Formula & Space group & System & Functional & Remark & Result & measured \\
\hline
gallium rhodium titanium oxide (Ga$_7$RhTi$_8$O$_{28}$) & P1, no. 1 & - & r2SCAN & - & modulus of rigidity 33 GPa; tensile modulus 90 GPa & - \\
WScMnLiO$_6$ & R3, no. 146 & - & r2SCAN & - & magnetic moment 0.00 μB per atom & - \\
Ba10Ag9Te15 & Cm & - & r2SCAN & - & magnetic moment 0.00 μB per atom & - \\
zirconium indium carbide (Zr$_6$In$_2$C$_5$) & R$\bar{3}$m, no. 166 & no spin & r2SCAN & - & formation energy per atom -0.87 eV atom⁻¹ & - \\
cadmium beryllium telluride (CdBeTe$_2$) & I$\bar{4}$2d, no. 122 & neutral vacancy on the Be sublattice (VBe) & r2SCAN & - & M$_{tot}$(with vacancy) − M$_{tot}$(pristine) 0.00 μB & - \\
barium tantalum rhenium germanide (BaTa$_{24}$Re$_{10}$Ge$_4$) & P4/mmm, no. 123 & - & r2SCAN+rVV10 & - & mean atomic volume 17.9 Å³/atom & - \\
Bi$_8$Ge$_3$O$_{18}$(011) & P1, no. 1 & - & r2SCAN & perhaps lowered by a distortion & surface energy per unit area 0.41 J/m² & - \\
molybdenum carbide (Mo$_6$C$_5$) & P6$_3$/mmc, no. 194 & (10$\bar{1}$0)-oriented surface & r2SCAN & - & surface energy per unit area 3.20 J/m² & - \\
K$_2$C$_6$ON$_8$ & Fddd, no. 70 & - & r2SCAN & - & magnetic moment 0.00 μB per atom & - \\
Fe$_2$TeO$_6$ & P321, no. 150 & - & r2SCAN+rVV10 & - & calculated band gap E$_g$ 1.31 eV & - \\
zinc beryllium sulfide (Zn$_{25}$Be$_2$S$_{26}$) & Imm2, no. 44 & - & r2SCAN & - & magnetic moment 0.00 μB per atom & - \\
V$_2$Sb$_2$O$_7$ & P2$_1$/c, no. 14 & - & r2SCAN+U & - & crystallographic density D$_x$ 4.30 g/cm3; decomposition energy (negative if stable) 184 meV atom⁻¹ & - \\
Sn$_{15}$AcLaBa$_{15}$O$_{48}$ & R3m, no. 160 & - & B3LYP & - & mean atomic volume 14.8 Å³/atom & - \\
Zr5Sb3O & Pnma & - & r2SCAN & - & modulus of rigidity 33.2 GPa; tensile modulus 90.7 GPa & - \\
potassium tungsten oxide (KWO$_3$) & P6$_3$/mmc, no. 194 & - & r2SCAN & - & bulk modulus K 160 GPa & - \\
MgBeTe2 & I-42d & (103) surface & r2SCAN & - & surface energy per unit area 0.49 J/m² & - \\
lithium vanadium oxide (Li$_3$VO$_4$) & P$\bar{4}$3m, no. 215 & - & r2SCAN+rVV10 & - & modulus of rigidity 41 GPa; tensile modulus 105 GPa & - \\
cesium bismuth hafnium sulfide (CsBiHf$_2$S$_6$) & Pnma, no. 62 & - & r2SCAN+rVV10 & - & Wulff-averaged surface energy 0.42 J/m²; percentage area of the main crystallographic form in the equilibrium habit 37 %; flatness of the minimum-surface-energy crystal shape 1.47; Wulff shape elongation 1.51; sphericity of the Wulff shape 0.83; formation energy ΔE$_f$ for a 5 nm crystallite -1.372 eV atom⁻¹ & - \\
Be$_3$BN$_3$ & P6$_3$mc, no. 186 & - & DD-RSH-CAM & - & calculated lowest direct band-to-band transition energy minus band gap in DD-RSH-CAM 1.72 eV & - \\
AcSr$_3$O$_3$N & Immm, no. 71 & - & PBE0 & - & calculated min. direct gap 2.19 eV; crystallographic density D$_x$ 6.27 g/cm3; decomposition energy (negative if stable) 35 meV atom⁻¹ & - \\
titanium phosphide (Ti$_2$P$_3$) & P6$_3$/mmc, no. 194 & (0001)-oriented surface & r2SCAN & - & surface energy per unit area 0.84 J/m² & - \\
niobium molybdenum silicide (NbMoSi$_4$) & P4/mmm, no. 123 & - & r2SCAN+rVV10 & - & crystallographic density D$_x$ 5.99 g/cm3; decomposition energy (negative if stable) 62 meV atom⁻¹; atomisation energy per atom 5.81 eV atom⁻¹; Fermi-level density of states 0.21 per eV per atom & - \\
Pt2Zn & Pmma & (100) surface & r2SCAN & - & surface energy per unit area 1.32 J/m² & - \\
Sc$_2$Ge$_3$Br & Cmcm, no. 63 & - & r2SCAN+rVV10 & - & mean atomic volume 20.0 Å³/atom & - \\
ruthenium tungsten nitride (RuW$_5$N$_6$) & I4/mmm, no. 139 & - & r2SCAN & - & magnetic moment 0.01 μB per atom & - \\
UCoGa5 & P4/mmm & - & r2SCAN & - & site magnetic moment (max.) 2.16 μB; μ_0M_s 0.00 T; Fermi-level spin polarization magnitude 0.00 %; magnetic energy difference ΔE = E$_{other}$ − E$_{FM}$ (lowest-energy other order) -81 meV per magnetic atom & - \\
Sc$_2$CBr & P6$_3$/mmc, no. 194 & - & r2SCAN & - & formation energy per atom -1.19 eV atom⁻¹ & - \\
Sn$_7$Ge$_9$O$_{24}$ & R3, no. 146 & - & r2SCAN & - & bulk modulus K 37 GPa & - \\
rhombohedral Ca8Pd7ThF48 & #148 & - & HSE06 & - & crystallographic density D$_x$ 3.49 g/cm3; decomposition energy (negative if stable) 12 meV atom⁻¹ & - \\
titanium oxide (TiO$_2$) & Pmmm, no. 47 & - & r2SCAN & - & mean atomic volume 11.1 Å³/atom & TiO2 (P42/mnm): volume 10.39 Å³/atom (300 K, diffraction) \\
Sr$_6$P$_3$N(0001) & R$\bar{3}$, no. 148 & - & r2SCAN+rVV10 & may be polar & surface energy per unit area 0.73 J/m² & - \\
Hf$_3$Sc$_2$CN$_4$ & I4/mmm, no. 139 & - & r2SCAN & - & formation energy per atom -1.91 eV atom⁻¹ & - \\